Crystal  Symmetry  observed  Method  Result
LaNa3N  P4/nmm, no. 129  -  DFT-r2SCAN  elastic shear modulus 12 GPa; elastic modulus (E) 29 GPa
Ga2Te5  I4/m, no. 87  Ga2Te5 (I4/m): smallest direct gap = 1.36 eV (film, optical absorption corrected for scattering)  DFT-HSE06  calculated direct band gap 1.55 eV; calculated electronic band gap Eg with SOC included 1.44 eV